{"compound": "Ti3Zn2N", "space_group": "P4132", "system": "neutral Zn vacancy, 24-atom cell, from the pure elements", "method": "DFT-PBEsol", "defect formation energy [eV]": 2.40}
{"compound": "rock-salt SrS", "space_group": "Fm3̄m", "method": "DFT-r2SCAN", "average volume per atom [Å³ per atom]": 27.6, "experiment": "volume = 27.26 Å³/atom (diffraction)"}
{"compound": "Y₃AsS₂", "space_group": "P3̄m1", "system": "(112̄0) surface, t_film = 9.8 Å", "method": "TASK", "DOS within ~0.2 eV of EF [states/eV per atom]": 0.497}
{"compound": "VAgAl₂", "space_group": "P4/mmm", "method": "DFT-HSE06", "DOS within ~0.4 eV of EF [states/eV per atom]": 0.278}
{"compound": "Al₆As₅Sb", "space_group": "R3", "system": "Sn_Sb defect, 1-in-4 replacement", "method": "DFT-HSE06", "calculated largest energy gap near the Fermi level [eV]": 1.778, "calculated occupied-unoccupied gap [eV]": 0.000}
{"compound": "PdCo₂RhO₆", "space_group": "R3", "method": "DFT-r2SCAN", "average volume per atom [Å³ per atom]": 10.0}
{"compound": "IrRh2CoAl4", "space_group": "R-3m", "system": "(10-10) surface, 6.0 Å film", "method": "DFT-r2SCAN", "E_surf [J/m²]": 2.39}
{"compound": "Rb₂LiCrI₆", "space_group": "P3̄m1", "system": "(101̄0) surface, t_film = 13.6 Å", "method": "DFT-HSE06", "E_surf [J/m²]": 0.06}